crystal  symmetry  theory  formation energy [eV/atom]  experiment
europium selenide (EuSe3)  P-421m, tetragonal  r2SCAN+rVV10  -1.14  -
sodium gold arsenide (Na2AuAs)  Cmcm, orthorhombic  HSE06 hybrid DFT  -0.53  -
Cs2CeAt6  C2/m  r2SCAN+rVV10  -1.34  -
BiCuP2Se6  R-3, rhombohedral  r2SCAN+rVV10  -0.22  -
C6CsN3  Cmcm, orthorhombic  r2SCAN+rVV10  -0.06  -
PdICl  Pc  r2SCAN+rVV10  -0.46  -
dysprosium sulfide (DyS)  Fm-3m, cubic  r2SCAN meta-GGA  -2.27  -
Sr  Fm-3m  r2SCAN meta-GGA  0.00  -
lithium yttrium bismuth iodide (Li2YBiI6)  P21/m, monoclinic  r2SCAN+D4  -1.21  -
Pt-Mn-Al compound Pt2MnAl  P4/mmm, tetragonal  r2SCAN meta-GGA  -0.92  -
Ti-Os-Pd compound Ti2OsPd  Fm-3m, cubic  GGA-PBE  -0.55  -
manganese vanadium oxide (MnV4O5)  Cm, monoclinic  r2SCAN+U  -1.96  -
manganese iron oxide (Mn2FeO6)  P1, triclinic  r2SCAN+U  -1.62  -
BaC2MgO6  P63/m, hexagonal  r2SCAN meta-GGA  -2.33  BaC2MgO6 (R-3c): formation enthalpy -2351 kJ/mol (298.15 K, temperature dependence of the solubility product)
hafnium tin sulfide (Hf5Sn2S12)  C2/m, monoclinic  GGA-PBE  -1.31  -
I10Nb4O5  C2, monoclinic  HSE06+D3  -1.26  -
F2LiO2Ta  P4/nmm, tetragonal  r2SCAN+rVV10  -3.20  -
Cl3H11Si4  P1, triclinic  r2SCAN+D4  -0.23  -
lithium manganese titanium oxide (Li2MnTiO4)  C2, monoclinic  r2SCAN+U  -2.59  -
potassium magnesium indium antimonide (KMgInSb2)  Cmme, orthorhombic  r2SCAN+rVV10  -0.48  -
I4KNbO  C2, monoclinic  r2SCAN+rVV10  -1.34  -
Li-Ni-Sn compound LiNi2Sn  F-43m, cubic  r2SCAN meta-GGA  -0.15  -
Ca2Co3Ni3B4  P6/mmm  r2SCAN meta-GGA  -0.27  -
half-Heusler LuPdSb  F-43m  r2SCAN+rVV10  -1.17  -